| formula | space group | method | average volume per atom [Å³ per atom] | observed |
|---|---|---|---|---|
| Fe1 N2 Ti1 | Fd-3m | revTPSS | 9.5 | - |
| Mg4HfSn4GeF30 | P-1 | r2SCAN | 13.9 | - |
| B1 N1 | P-62c | r²SCAN+D4 | 9.2 | B1 N1 (F-43m): volume 5.91 Å³/atom (diffraction) |
| O12 S1 Te3 | P2_1 | r²SCAN+D4 | 11.9 | - |
| Ag3 Cu10 Ni14 | P-3m1 | r2SCAN | 11.7 | - |
| Al1 La1 O6 Si1 Sr1 | F-43m | r2SCAN | 10.4 | - |
| K1 Mn1 O2 | Cmcm | r²SCAN+U | 17.2 | - |
| LuIn3O6 | Ia-3 | r2SCAN | 13.4 | - |
| Ga1 Hg2 Li1 S4 | Pmn2_1 | r2SCAN | 22.9 | - |
| Br2 Cd1 Cl3 Tl3 | C2/m | r²SCAN+rVV10 | 29.1 | - |
| ScInI6 | Pnnm | r2SCAN | 43.1 | - |
| Cd10 Ge4 S20 Ti1 | I-4 | HSE06+D3 | 24.1 | - |
| Li2 Pb1 S2 | P-3m1 | r2SCAN | 20.2 | - |
| Al8 As16 Ga1 In7 | P-4 | r2SCAN | 25.1 | - |
| F3 Mg1 Rb1 | Cmcm | r²SCAN+rVV10 | 14.4 | - |
| Ca1 Ru4 Ta3 | Im-3m | r2SCAN | 16.1 | - |
| B4 C4 Nb3 Ta2 Ti2 | Immm | r2SCAN | 10.6 | - |
| Cd1 Mg2 S5 Zn2 | I-4m2 | r2SCAN | 21.8 | - |
| As1 Na3 Se3 | P2_13 | r²SCAN+rVV10 | 24.4 | - |
| Co2 O12 Si3 Sr1 Y2 | I4_1/acd | r²SCAN+U | 11.4 | - |
| Cu1 K1 O12 U2 V2 | P2_1/c | r²SCANh | 18.1 | - |
| Al1 B6 Fe7 | Amm2 | r2SCAN | 8.8 | - |
| Mg6 N12 Sc1 Zr5 | P2/c | r2SCAN | 11.4 | - |
| HfAsSe | P4/nmm | r²SCAN+rVV10 | 19.3 | - |